Simulation summary

C$_{3}$H$_{12}$AlN (#160), fixed C$_{3}$H$_{12}$GaN cell | rVV10 | calculated energy band gap 5.24 eV
Pb$_{3}$SnCd$_{2}$Se$_{6}$ (#164) | HSE06 | calculated energy band gap 0.74 eV
Sc3NiGa3Ge2 (P-62m) | HSE06 | calculated energy band gap 0.00 eV
Zr4PtIn2Ga (I4/mmm) | r2SCAN | calculated energy band gap 0.00 eV
CuNiAgIn (#25) | LDA | calculated energy band gap 0.00 eV
SrCaOsH$_{6}$ (#216) | HSE06 | calculated energy band gap 3.84 eV
Mg$_{2}$SnS$_{4}$ (#121), +3.6% equibiaxial strain in (100), other strain components zero | B1WC | calculated energy band gap 3.45 eV [observed: unstrained Mg2SnS4 (orthorhombic, Pnma): band gap 2.05 eV (approximate)]
Si$_{3}$Ge$_{4}$ (#12), at 4 GPa | vdW-DF | calculated energy band gap 0.76 eV
CsRbAg$_{6}$Te$_{4}$ (#12) | LDA | calculated energy band gap 1.87 eV
Sn$_{4}$Si$_{2}$TeSe (#187) | SCAN | calculated energy band gap 0.00 eV
GeH4 (I-43m) | HSE06+D3 | calculated energy band gap 7.60 eV
K$_{2}$Ti$_{4}$O$_{9}$ (#12), under uniaxial strain of +2.4% in the [010] direction | DD-RSH-CAM | calculated energy band gap 6.54 eV [observed: unstrained K2Ti4O9 (C2/m): band gap 3.54 eV (optical absorption edge)]
Cs$_{4}$K$_{2}$SbP (#187), under uniaxial strain of +1% in the [0001] direction | SCAN0 | calculated energy band gap 1.40 eV
C$_{8}$H$_{8}$ClNO$_{6}$ (#2), at 4 GPa | r2SCAN+rVV10 | calculated energy band gap 2.50 eV
C$_{10}$H$_{18}$Br$_{2}$N$_{4}$Te$_{2}$Sn (#2) | rVV10 | calculated energy band gap 2.41 eV
In$_{4}$Al$_{2}$NAs$_{5}$ (#156), (0001) plane strained biaxially by -2% | PBEsol+D3 | calculated energy band gap 0.00 eV
TlAuCdS$_{2}$ (#13) | GW (G₀W₀@r2SCAN) | calculated energy band gap 1.37 eV
WV$_{2}$MoSe$_{8}$ (#8) | vdW-DF-cx | calculated energy band gap 0.00 eV
LaLuAl$_{2}$O$_{6}$ (#164), at 5 GPa | r2SCAN-L | calculated energy band gap 3.75 eV
BiIn$_{2}$ScTe$_{6}$ (#8) | HSE06+D3(BJ) | calculated energy band gap 0.59 eV
Sr$_{2}$TaNO$_{3}$ (#71), +3% equibiaxial strain in (001), other strain components zero | HSE06 | calculated energy band gap 1.83 eV
Ge$_{2}$S$_{5}$ (#12) | HSE06 | calculated energy band gap 1.87 eV
PbCu2O3 (Pmmn) | r2SCAN | calculated energy band gap 0.00 eV
RuCo2IrRh2Al6 (Fmm2) | PBEsol | calculated energy band gap 0.00 eV